Computed values

[DFT-LDA] indium sulfide In2S3 (space group C2/m), lattice parameters set to Sn2S3 values (remark: without LO-TO splitting): highest zone-center phonon = 285 cm⁻¹; vs experiment: unstrained In2S3 (tetragonal defect spinel, I41/amd): highest zone-centre phonon 367 cm⁻¹ (Raman scattering)
[PET-OMat-S (machine-learned potential)] Au-Sn compound AuSn2 (space group Pnnm) (remark: without LO-TO splitting): highest zone-center phonon = 147 cm⁻¹
[HSE] Ge3Si7 (space group Imm2), uniaxial strain ε = +0.5% along [010]: calculated band gap = 0.96 eV; vs experiment: Si0.70Ge0.30 (alloy, amorphous): optical gap 1.5 eV (film, hydrogenated amorphous alloy)
[r²SCAN] Ti-Mo-Co compound Ti4MoCo5 (space group P4/mmm) (remark: doubtful: it includes the strain energy of another functional's geometry): formation energy = -0.24 eV per atom
[LDA (VWN)] trigonal Se (space group P3_121), uniaxial strain ε = +3% along [0001]: calculated band gap = 0.46 eV; vs experiment: unstrained Se (gray, helical chains, P3121): band gap 1.84 eV
[r²SCAN+rVV10] zinc mercury telluride ZnHg2Te3 (space group I2_12_12_1): density of states within about 0.4 eV of the Fermi level = 0.059 states/eV per atom
[GGA-PBEsol] rubidium silver lead fluoride RbAgPbF6 (space group P312): bulk modulus = 21 GPa
[PET-OMAD-S (machine-learned potential)] SrZrO2Se (space group P4mm): bulk modulus = 90 GPa
[GGA-PBEsol] palladium platinum telluride PdPtTe2 (space group C2/m): calculated band gap = 0.00 eV
[HSE06+BSE] Mg6SnO8 (space group Fm-3m): refractive index at 589 nm with excitons = 1.816
[PBEsol+D3(BJ)] NaLi2Se3S6 (space group Imm2): density of states within about 0.4 eV of the Fermi level = 0.217 states/eV per atom
[GGA-PBEsol] W-Ir compound WIr (space group I4_1/amd): phonon-limited resistivity at 300 K = 18.4 μΩ cm
[r²SCAN] BaAl2SiSe6 (space group P1) (remark: without LO-TO splitting): highest zone-center phonon = 439 cm⁻¹
[B3LYP] TiSi3O8 (space group C2/m): calculated smallest direct gap = 3.847 eV
[r²SCAN] BeZn2O3 (space group Imm2): volume = 10.0 Å³ per atom
[PET-OMat-S (machine-learned potential)] copper nickel tin antimonide Cu4Ni2Sn3Sb3 (space group R32), (11-20) biaxial strain, ε = +3% (remark: without LO-TO splitting): highest zone-center phonon = 202 cm⁻¹
[GGA-PBEsol] BaCaMg2Au4Sn2 (space group C222): volume = 23.7 Å³ per atom
[GGA-PBEsol] Ta-Nb-Au compound Ta2NbAu6 (space group R-3m): volume = 16.8 Å³ per atom
[GGA-PBEsol] K3Nb2BiO9 (space group P-3m1): elastic constant C33 = 270.1 GPa, elastic constant C44 = 127.3 GPa, Poisson's ratio (Hill average) = 0.234, longitudinal speed of sound in a polycrystal = 7.407 km/s, transverse speed of sound in a polycrystal = 4.367 km/s, elastic Debye temperature = 609.2 K
[r²SCAN] BaSrCa2Sb2O (space group I4mm), (001) biaxial strain, ε = -3.6%: volume = 28.0 Å³ per atom
[GGA-PBEsol] radium cadmium antimonide RaCd2Sb2 (space group P-3m1), at 2 GPa: density of states within about 0.2 eV of the Fermi level = 0.032 states/eV per atom
[TM] zirconium niobium tungsten germanide ZrNbW2Ge2 (space group P4mm): volume = 16.9 Å³ per atom
[GGA-PBEsol] Ru2Rh (space group C2/c) (remark: doubtful): Drude plasma energy (mean over directions) = 6.352 eV
[GGA-PBEsol] barium cobalt antimonide BaCo2Sb2 (space group I4/mmm) (remark: without LO-TO splitting): highest zone-center phonon = 233 cm⁻¹